Crystal & Symmetry & System & experiment & Theory & Calculated min. direct gap [eV] \\
\hline
(10-11) ilmenite-type LiNbO3 surface & - & 17.3 Å thin film & bulk LiNbO3 (R3c): smallest direct gap = 3.8 eV (single crystal, optical absorption) & HSE06@PBE & 5.604 \\
MoO3-II & P21/m & - & MoO3 (orthorhombic alpha-MoO3, Pnma): smallest direct gap = 3.2 eV (nanostructure, diffuse reflectance spectroscopy) & HSEsol & 3.962 \\
2H epsilon-GaSe & - & 2D form, 4 monolayers & bulk GaSe (2H epsilon layered hexagonal, P-6m2): smallest direct gap = 2.02 eV (300 K, optical absorption) & HSE06@PBE & 1.792 \\
(010) BaZnF4 surface & Cmc2_1 & 21.8 Å thin film & - & r²SCAN+D3(BJ)-ATM & 5.415 \\